First-principles data

GGA-PBEsol run on ScBi2BO6 (R3) finished: average electron effective mass = 1.20 m_0
rigid-ion Morse (force field) run on kyanite (Al2SiO5) (P-1), uniaxial [001] strain of -1.5% finished: volume = 9.0 Å3/atom [lab value: unstrained Al2SiO5 (P-1): volume 9.13 Å³/atom (diffraction)]
GGA-PBEsol run on WSb2 (Pnnm) finished: volume = 22.6 Å3/atom
r²SCAN run on Cs2KAsI6 (Fm-3m) finished: volume = 47.5 Å3/atom
MACE-MPA-0 (machine-learned potential) run on orthorhombic PtSi (Pnma), +1% uniaxial strain along [100] finished: E_strain = 0.871 meV/atom, uniaxial normal stress (compression negative) = 1.803 GPa
GGA-PBEsol run on ZrTaW2Si8 (C222), uniaxial [100] strain of -1% finished: longest Ta–X distance (X = first-shell neighbor) = 3.240 angstrom, ⟨ε⊥⟩ = 0.225 %
r2SCAN0 run on HfZr2TiO8 (P-42m), at 7.5 GPa finished: calculated minimum direct band gap = 6.293 eV
PBE+D3(BJ) run on TaMo3S8 (P-6m2), (0001) in-plane biaxial strain of +1.5% finished: volume = 18.1 Å3/atom
GGA-PBE run on Pt3Pb2TeS (R3m), uniaxial [0001] strain of -1% (remark: doubtful) finished: density of electronic states g(E) within roughly 0.2 eV on either side of the Fermi level = 0.266 states/eV per atom
revTPSS run on ordered BaTi0.5Hf0.5O3 (Fm-3m) (remark: doubtful: it includes the strain energy of another functional's geometry) finished: formation enthalpy = -3.27 eV per atom
GGA-PBEsol run on spinel MgNi2O4 finished: formation enthalpy = -1.39 eV per atom
GGA-PBEsol run on barium indium tantalate (P4/mmm), (110) in-plane biaxial strain of -1% finished: lattice constant a = 4.106 angstrom, c = 8.333 angstrom, mass density = 7.878 g/cm^3, avg. NN distance rNN = 2.166 angstrom, smallest first-neighbour distance of barium = 2.810 angstrom, longest Ba–X distance (X = first-shell neighbor) = 3.045 angstrom
GGA-PBEsol run on rock-salt indium(III) nitride (Fm-3m), lattice parameters set to HfN values finished: avg. NN distance rNN = 2.253 angstrom, mean distance d_avg of the 6 nearest atoms from the In site = 2.253 angstrom
GGA-PBEsol run on ordered Hg0.5Zn0.5S0.375Te0.625 (P3m1), uniaxial [1-100] strain of +2.4% finished: calculated energy gap = 0.00 eV
GGA-PBE run on Au3NbS2Te2 (Cmm2) finished: volume = 26.7 Å3/atom
MACE-MPA-0 (machine-learned potential) run on SnSiGe2 (Cm), Cm order with 61% unlike pairs finished: volume = 25.0 Å3/atom
r2SCAN+rVV10 run on Sb2Se2Te (R-3m), (0001) in-plane biaxial strain of -1% finished: E_strain = 1.655 meV/atom, half-trace of the in-plane stress tensor (compression negative) = -0.909 GPa
GGA-PBEsol run on lithium gallium oxide (Fd-3m) finished: volume = 8.8 Å3/atom [lab value: LiGaO2 (Pna21): volume 10.75 Å³/atom (diffraction)]
LDA run on PtNi3Ge4 (R3) finished: formation enthalpy = -0.23 eV per atom
rev-vdW-DF2 run on CdCu3S4 (P4mm) finished: density of electronic states g(E) within roughly 0.2 eV on either side of the Fermi level = 0.338 states/eV per atom
GGA-PBEsol run on Au6CdZrSe6 (R3), (0001) in-plane biaxial strain of +0.75% finished: volume = 24.4 Å3/atom
GGA-PBE run on ZrTiSi4 (F222), -0.8% biaxial strain in the (010) plane finished: calculated energy gap = 0.00 eV
GGA-PBEsol run on SnSi5Ge6 (Pmm2), -1.5% uniaxial strain along [010] (remark: doubtful: the gap is so narrow that the bands may be inverted) finished: average electron effective mass = 0.27 m_0
GGA-PBEsol run on Sn3Zr3P5N3 (P-6) finished: calculated energy gap = 0.00 eV